Task: estimate the PBE+D3(BJ) result for orthorhombic W₂MoVS₈ [Pmm2] ((010) biaxial strain, ε = -1.5%).
Answer: volume 16.6 Å³ per atom

Q: What does PET-OMat-S (machine-learned potential) give for B2 CuZr ((111) biaxial strain, ε = +1%)?
A: The volume is 17.6 Å³ per atom.

Q: What does vdW-DF-C09 give for rhombohedral BiRuO₃ [R3c]?
A: The volume is 12.0 Å³ per atom.

Task: estimate the PET-MAD-S 1.6 (machine-learned potential) result for CsAgO [I4/mmm] (-2% biaxial strain in the (001) plane).
Answer: volume 26.4 Å³ per atom
Experiment gives unstrained CsAgO (I4/mmm) a volume of 26.96 Å³/atom (diffraction).